Task: estimate the r2SCAN result for Ga3BN3P [P3m1].
Answer: calculated direct band gap 0.695 eV

Task: estimate the PBEsol result for MoPAs [Cmc21] (-1.5% biaxial strain in the (001) plane).
Answer: calculated energy band gap 0.00 eV

Task: estimate the r2SCAN result for rhombohedral LuGa₂AlO₆ [R3̄] (remark: doubtful).
Answer: reciprocal of the direction-averaged inverse hole effective mass 2.252 m₀

Q: What does r2SCANh give for rhombohedral SiBr₃ [R3̄] (at a pressure of 1 GPa)?
A: The calculated energy band gap is 5.31 eV.

Task: estimate the PBEsol result for Ru5Ge [P2/m].
Answer: average volume per atom 13.6 A^3/atom

Task: estimate the r2SCAN result for tetragonal Mg₂ZnO₃ [I4/mmm] (uniaxial strain ε = -2.4% along [110]).
Answer: cell parameter a 2.965 Å, cell parameter along the c axis 12.75 Å, mass density 4.802 g/cm³, average distance from each atom to its closest neighbor 2.063 Å, d_min(Zn–first shell) 2.063 Å and maximum first-shell Zn–neighbour separation r_max 2.149 Å

Task: estimate the rigid-ion Morse (force field) result for CaGe2O5 [P-1] (-2% biaxial strain in the (100) plane).
Answer: average volume per atom 11.5 A^3/atom
In experiments on unstrained CaGe2O5 (P-1), the volume is 11.35 Å³/atom (diffraction).

Task: estimate the HSE06 result for PoAlGaO4 [I-4m2].
Answer: calculated direct band gap 2.138 eV

Task: estimate the r2SCAN result for HfZrSi2O8 [I-4m2].
Answer: average high-frequency dielectric constant 3.792, n∞ (orientational average) 1.947 and extraordinary minus ordinary refractive index 0.052

Q: What does r2SCAN give for triclinic Na₂Au₂Ba₂Te₃Se [P1]?
A: The formation energy from the elements is -1.25 eV per atom.

Q: What does PBEsol give for orthorhombic BGaAl₃As₅ [Imm2]?
A: The average volume per atom is 20.8 A^3/atom.

Task: estimate the r2SCAN result for AgPtAs [F-43m].
Answer: near-Fermi-level density of states (DOS, window half-width ≈ 0.2 eV) 0.459 states/eV per atom, Fermi-surface average of vF 7.440 10⁵ m/s, ħω_p (directional average) 5.943 eV and direction-averaged ρλ 10.55 10⁻¹⁶ Ω m²

Q: What does MACE-MPA-0 (machine-learned potential) give for orthorhombic SrCaMn₄P₄ [Cmmm] (remark: doubtful: it relaxed to a cell whose proportions differ from the given one's by over 8%)?
A: The average volume per atom is 16.5 A^3/atom.

Task: estimate the PBEsol result for hexagonal Y₃ZnIn₂Al₃ [P6̄2m].
Answer: near-Fermi-level density of states (DOS, window half-width ≈ 0.2 eV) 0.433 states/eV per atom, G_Hill 42.88 GPa, VRH Young's modulus 108.1 GPa, elastic stiffness c11 119.2 GPa, elastic stiffness c12 50.49 GPa and elastic stiffness c13 55.69 GPa

Task: estimate the r2SCAN result for ScGaAl [P-6m2].
Answer: formation energy from the elements -0.59 eV per atom

Q: What does MGGAC give for tetragonal ordered Mg₀.₅Zn₀.₅O [I4₁/amd]?
A: The calculated energy band gap is 2.86 eV.
Experiment gives Mg0.5Zn0.5O (alloy) a band gap of 4.5 eV (film).